Computed values

[vdW-DF-cx] Bi2LuO4Br (P4/mmm): formation energy = -2.06 eV/atom
[r²SCAN] Al2CaSe4 (P4/nbm): magnetic moment = 0.00 μB/atom
[PBE] Cs4Pb4Sn5 (I4mm): density = 5.13 g/cm³, energy above competing phases = 1 meV/atom, cohesive energy = 2.57 eV/atom
[r²SCAN] Zn2CoZr3 (P4/mmm), nonmagnetic calculation: density = 7.34 g/cm³, cohesive energy = 4.36 eV/atom, states at Fermi level = 0.48 per eV per atom
[PBE] Y5Co2C8Cl2 (Pm): density = 4.34 g/cm³, energy above competing phases = 55 meV/atom, cohesive energy = 6.32 eV/atom, states at Fermi level = 0.33 per eV per atom
[PBEsol+DMFT at 600 K] Mn2NaO4 (C2/m), double counting: following, kelvin: 600: magnetic ions' share of the states at the poorer edge of the gap by DMFT, taken as 0 if there is no gap or a wide band sets it = 26 %
[PBE] α-quartz SiO2 (P3221): magnetic moment = 0.00 μB/atom
[HSE06] In2HgTe4 (C2/m): calculated band gap = 1.47 eV [lab value: In2HgTe4 (I-4): band gap = 0.86 eV]
[HSE06] Dy4La2O9 (Cm) (remark: 4f levels left out): calculated least direct gap = 5.25 eV
[r2SCAN+rVV10] SrHBr (P4/nmm): density = 4.37 g/cm³, energy above competing phases = -53 meV/atom, cohesive energy = 3.55 eV/atom [lab value: density = 4.22 g/cm³ (PbClF type, 298 K)]
[r²SCAN] BiSn7Pd4 (C2/c): magnetic moment = 0.00 μB/atom
[r2SCAN+rVV10] Ba2AgLiO4 (P4/mmm): formation energy = -1.96 eV/atom